Calculated properties

CdPtO3 (R-3); HSE06 hybrid DFT; calculated band gap: 2.8 eV
ordered Mg₀.₅Zn₀.₅O (R3̄m); HSE06 hybrid DFT; calculated least direct gap: 4.84 eV; vs measured: Mg0.5Zn0.5O (alloy, P63mc): band gap 4.5 eV (film)